Bi$_2$MgO$_6$ in C2/m, no. 12 by r²SCAN+D3(BJ) (remark: doubtful) → hole effective mass m$_h$* harmonically averaged over directions 0.766 m_e
Ti4InGeC2 in P-6m2 by r2SCAN → basal-plane ρ$_e$-ph at 300 K 16.53 uOhm cm, ρ$_{ph}$(300 K) along c 38.43 uOhm cm, electron-phonon coupling parameter 0.271, mean free path of electrons at 300 K 9.477 nm
Mg$_4$S$_5$Zn in I4/m, no. 87 by PBEsol → lowest optical phonon frequency at Γ (imaginary shown as negative) 44.45 cm-1, relative permittivity ε$_r$ (electronic contribution, averaged over directions) 6.290, orientationally averaged refractive index in the long-wavelength limit 2.508, signed birefringence (n$_ε$ − n$_ω$) 0.024
Mn$_2$Se$_4$Si in Cmmm, no. 65 by HSE06 → formation enthalpy -0.7 eV atom⁻¹
CsGeI$_6$Sb in P312, no. 149, 4 GPa by LDA → lowest optical phonon frequency at Γ (imaginary shown as negative) -34.39 cm-1
Pb$_4$SSnTe$_4$ in R3m, no. 160 by r2SCAN → atomic volume 33 Å³ per atom
InAl3P3As in Pmm2 by PBEsol → static dielectric constant ε$_0$ 12
AuLi in P213 by r2SCAN → D(E) averaged from about 0.2 eV below to about 0.2 eV above E$_F$ 0.220 states/eV per atom
Tl2PtBr2Cl4 in I4/mmm by PET-OMAD-S (machine-learned potential) → largest normal-mode wavenumber at the simulation cell's Brillouin-zone center 335.2 cm-1
CdRh$_2$Zn in Fm$\bar{3}$m, no. 225 by PBEsol → calculated band gap 0.0 eV
AsIn$_2$Sb in Pmm2, no. 25 by TASK (remark: doubtful: so small a gap may close between the k-points) → calculated band gap 0.1 eV; vs measured: InAs0.50Sb0.50 (alloy, zinc blende, F-43m): band gap = 0.11 eV (film, 5 K, magneto-infrared transmission)
Ag$_2$BiCl$_6$K in R$\bar{3}$, no. 148 by PBEsol → atomic volume 30 Å³ per atom
Al$_2$AsIn$_3$Sb$_4$ in R3m, no. 160 by r2SCAN (remark: without LO-TO splitting) → highest optical phonon frequency at Γ 349 cm-1
Mo$_3$Nb$_2$ in C2/m, no. 12 by HSE06 → D(E) averaged from about 0.2 eV below to about 0.2 eV above E$_F$ 0.404 states/eV per atom
PtTe2 in P-3m1, +0.5% uniaxial strain along [11-20] by PBEsol+SOC → D(E) averaged from about 0.2 eV below to about 0.2 eV above E$_F$ 0.446 states/eV per atom, mean magnitude of the group velocity on the Fermi surface 5.012 10⁵ m/s
ClK$_2$O$_6$Y in Fm$\bar{3}$m, no. 225 by vdW-DF-cx (remark: without LO-TO splitting) → highest optical phonon frequency at Γ 694 cm-1
Al$_3$Pt in P2$_1$/m, no. 11 by PBEsol → atomic volume 16 Å³ per atom
InMg$_2$N$_4$Sb in Pmn2$_1$, no. 31 by r²SCAN+D3(BJ) → relative permittivity ε$_r$ (electronic contribution, averaged over directions) 5.464, orientationally averaged refractive index in the long-wavelength limit 2.337
Al3NAs2 in I-4m2 by LAK → calculated band gap 0.8 eV
In$_2$Ni$_3$Pd$_3$Sn$_4$ in Imm2, no. 44 by HISS → D(E) averaged from about 0.4 eV below to about 0.4 eV above E$_F$ 0.222 states/eV per atom, mixing energy relative to Ni$_3$InSn$_2$ and Pd$_3$InSn$_2$ in the P6/mmm structure 29.98 meV per atom
rock-salt InTe by PBEsol+D3(BJ) → calculated band gap 0.0 eV; vs measured: InTe (I4/mcm): band gap = 0.22 eV (polycrystal, optical absorption)
CeFeGe$_3$ in I4mm, no. 107, -1% uniaxial deformation along [001] by LDA → strain-induced change in total energy 1.004 meV per atom, uniaxial stress (+ tensile, − compressive) -1.393 GPa
AcKPb$_2$Se$_4$ in I4/mmm, no. 139 by r2SCAN → lowest optical phonon frequency at Γ (imaginary shown as negative) -52.61 cm-1, relative permittivity ε$_r$ (electronic contribution, averaged over directions) 9.868, orientationally averaged refractive index in the long-wavelength limit 3.141
CsNbTe$_4$Tl$_2$ in I$\bar{4}$2m, no. 121 by DD-r²SCANH → calculated band gap 2.5 eV